At the r2SCAN+SOC level, the (10-10) facet of Sc3PtZn3Si2 in P-62m, hexagonal (film thickness 22.5 Å) (remark: doubtful: it includes the strain energy of another functional's geometry) shows an E_surf of 1.63 J/m^2.
According to DFT (PBEsol), YAgSe2 in P-42_1m, tetragonal has an average volume per atom of 23.4 Å³ per atom.
At the r2SCAN+rVV10 level, neutral v_Sr in SrNiSn2Ge in I4mm, tetragonal (25-atom simulation cell) shows a density of states within about 0.4 eV of the Fermi energy of 0.382 states/eV per atom.
According to r2SCAN-L, neutral N_i in Ti5Si in R32, rhombohedral (supercell of 24 atoms, under titanium-rich conditions) (remark: doubtful: it includes the strain energy of another functional's geometry) has an energy of formation of -2.36 eV.
According to GAM, the (110) facet of RuNi4Al5 in P4/mmm, tetragonal (film thickness 4.1 Å) (remark: doubtful: it includes the strain energy of another functional's geometry) has an E_surf of 2.33 J/m^2.
At the HSEsol level, the (110) facet of Cu4As in I4/m, tetragonal (film thickness 12.3 Å) shows a calculated E_g of 0.00 eV.
At the r2SCAN+rVV10 level, neutral v_Fr in FrK2NbO4 in I-42m, tetragonal (relative to the pure elements, supercell of 32 atoms) shows an energy of formation of 4.82 eV.
According to DFT (PBEsol), a (100) film of PtSiS (about 9 Å thick, with O for the outermost S) has a calculated minimum direct energy gap of 0.483 eV.
At the r2SCAN meta-GGA level, CsLi3Ta2Nb2S12 in C2/m, monoclinic shows an E_f of -1.13 eV per atom.
At the optB88-vdW level, neutral H_i in Ta4Ru5Zn in P4/mmm, tetragonal (relative to the pure elements, supercell of 40 atoms) (remark: doubtful: it includes the strain energy of another functional's geometry) shows an energy of formation of 0.54 eV.
At the HISS level, a (100)-cut slab of AlB2P2As (slab thickness of about 9 Å, surface indexed in the ordered cell) (remark: doubtful: the gap is so narrow that the bands may be crossed or inverted) shows a calculated minimum direct energy gap of 1.192 eV.
According to HSEsol, the (101) surface of MgHf2Ir3 in P4/mmm (6.0 Å film) (remark: doubtful: it includes the strain energy of another functional's geometry) has an E_surf of 2.55 J/m^2.
According to r2SCAN+rVV10, Pb substituting for Mg in MgPtPdAu in Pmmm (1 in 8) has a density of states within about 0.4 eV of the Fermi energy of 0.465 states/eV per atom.
At the HSE06 hybrid DFT level, BaRuPtO6 in P312, trigonal (remark: doubtful: it includes the strain energy of another functional's geometry) shows an E_f of -1.19 eV per atom.
According to r2SCAN meta-GGA, neutral Ge_Te (site 2 of 3) in Ge7S2Se2Te3 in Cm, monoclinic (relative to the pure elements, supercell of 56 atoms) (remark: doubtful: it includes the strain energy of another functional's geometry) has an energy of formation of 1.26 eV.
According to DFT (PBEsol), Nb2Mn3Ge in R-3m, rhombohedral has a density of states within about 0.4 eV of the Fermi energy of 1.055 states/eV per atom, a spin polarisation near the Fermi level of 43.43 %, a G_H of 100.7 GPa, a Hill-averaged Young's modulus of 263.7 GPa, a C11 of 361.6 GPa and a C12 of 181.4 GPa.
At the MS-PBEl level, Pd_Pt in BaPt2Al2 in I4/mmm, tetragonal (x_Pd = 25%) shows a density of states within about 0.4 eV of the Fermi energy of 0.469 states/eV per atom.
At the HSE06 hybrid DFT level, the (100) surface of In3Al2Sb5 in I-4m2 (6.8 Å film) shows a calculated minimum direct energy gap of 1.040 eV.
At the r2SCAN+rVV10 level, the (11-20) facet of VCo2NiSi5 in P3m1, trigonal (film thickness 5.6 Å) (remark: doubtful: the cells may differ in a second way, such as a distortion that only some of them made, so their differences needn't come from the stated change) shows a workfunction of 4.90 eV.
According to DFT (PBEsol), Cu_Fe (site 1 of 3) in FeGa in R-3m, rhombohedral (1 out of 13) has a density of states within about 0.4 eV of the Fermi energy of 0.748 states/eV per atom, a spin polarisation near the Fermi level of -37.81 %, a net magnetic moment of the simulation cell (spin only) of 21.87 Bohr magnetons and a largest on-site spin moment of 2.108 Bohr magnetons.
At the r2SCAN+rVV10 level, Pt4NiAl4Co in Amm2, orthorhombic shows a total magnetic moment per atom of 0.17 μ_B/atom.
According to HSE06 hybrid DFT, the (110) facet of ordered PbSe0.5Te0.5 in Pmn2_1, orthorhombic (film thickness 12.6 Å) (remark: doubtful: the cells may differ in a second way, such as a distortion that only some of them made, so their differences needn't come from the stated change) has a calculated minimum direct energy gap of 1.155 eV. In experiments on bulk PbSe0.5Te0.5 (alloy, Fm-3m), the band gap is 0.3 eV (300 K, optical gap).
According to r2SCAN meta-GGA, Bi_Sc (next to 3 Se) in Sc7Co2Se2 in Imm2, orthorhombic (1 out of 21) has a ΔE_sub of 0.76 eV.
According to DFT (PBEsol), the (001) facet of SrY2F8 in C2, monoclinic (film thickness 10.3 Å) has an E_surf of 0.50 J/m^2.